Simulation summary

formula	symmetry	case	expt.	functional	remark	result
Ca2TeI2	R-3m	on the lattice of Sr2TeI2	-	AK13	-	computed minimum vertical band gap 4.376 eV
WTaAl<sub>2</sub>	No. 65	-	-	hybrid DFT (HSE06)	-	V/N 15.9 Å3/atom
open-framework silicon (Si24)	No. 63	+1% biaxial strain in the (010) plane	unstrained Si (diamond cubic, Fd-3m): highest zone-centre phonon = 520 cm⁻¹ (single crystal, micro-Raman)	EDIP (force field)	without LO-TO splitting	ω<sub>max</sub>(Γ) 591 1/cm
ordered Si<sub>0.75</sub>Sn<sub>0.25</sub>	No. 12	-	-	DFT-PBEsol	-	V/N 23.2 Å3/atom
NbCu3	I4/mmm	-	-	DFT-PBEsol	-	Poisson's ratio (Voigt–Reuss–Hill average) 0.366
CuAuHgSiSe<sub>4</sub>	No. 82	-	-	PET-OMat-S (machine-learned potential)	-	G<sub>VRH</sub> 18.79 GPa; Hill-averaged Young's modulus 50.73 GPa; highest zone-center phonon frequency of the computed cell 371.9 1/cm; Poisson's ratio (Voigt–Reuss–Hill average) 0.350; aggregate compressional wave velocity V<sub>P</sub> 3.473 km/s; polycrystalline shear wave velocity 1.667 km/s
Pb<sub>3</sub>CdS<sub>4</sub>	No. 12	-	-	AM05	-	computed minimum vertical band gap 1.070 eV
Sr2OPo	P4/nmm	-	-	DFT (LDA)	-	V/N 26.3 Å3/atom
platinum pernitride	No. 205	+1.6% biaxial strain in the (001) plane	-	DFT (r2SCAN)	-	E(ε) − E(0) 11.76 meV atom⁻¹; mean in-plane stress (negative in compression) 12.07 GPa
NaAgS	No. 67	-	-	PET-MAD-S 1.6+D3(BJ) (machine-learned potential)	doubtful: it relaxed to a cell whose proportions differ from the given one's by over 8%	bulk elastic modulus 32 GPa
ScPtAgIn	No. 216	-	-	HSE12	-	DOS within ~0.2 eV of E<sub>F</sub> 0.365 states/eV per atom; average band velocity magnitude at E<sub>F</sub> 7.658 10⁵ m/s
MoSi	No. 221	-	-	hybrid DFT (HSE06)	-	V/N 13.8 Å3/atom
Ge3Pb3C2	Cm	-	-	BLYP	doubtful: it relaxed to a cell whose proportions differ from the given one's by over 8%	DOS within ~0.2 eV of E<sub>F</sub> 0.346 states/eV per atom
ordered In<sub>0.25</sub>Ga<sub>0.75</sub>As<sub>0.25</sub>Sb<sub>0.75</sub>	No. 160	-3% biaxial strain in the (0001) plane	-	hybrid DFT (HSE06)	-	DOS within ~0.2 eV of E<sub>F</sub> 0.030 states/eV per atom; E(ε) − E(0) 20.19 meV atom⁻¹; mean in-plane stress (negative in compression) -3.909 GPa
ordered Mg<sub>0.75</sub>Zn<sub>0.25</sub>O	No. 123	-4.5% uniaxial strain along [100], other dimensions held	-	DFT (LDA)	-	computed bandgap 2.92 eV
TbSCl	No. 129	-	-	DFT (r2SCAN)	-	net magnetic moment μ 2.00 Bohr magnetons per atom